Benchmark for ScCd3 (P63/mmc)

Lattice constant a: measured: 6.33 Å (Ni3Sn type) | calculated: r²SCAN 6.35 Å; PBE 6.397 Å; PBEsol 6.277 Å
Volume: measured: 21.05 Å³/atom (diffraction) | calculated: PBE 21.76 Å³/atom; r²SCAN+rVV10 20.74 Å³/atom; PBEsol 20.47 Å³/atom; SevenNet-l3i5 (machine-learned potential) 21.81 Å³/atom; SevenNet-0 (machine-learned potential) 21.74 Å³/atom; r²SCAN 21.1 Å³/atom; PET-OMat-S (machine-learned potential) 21.73 Å³/atom
Lattice constant c: measured: 4.853 Å (diffraction) | calculated: PBE 4.895 Å; r²SCAN 4.844 Å; PBEsol 4.806 Å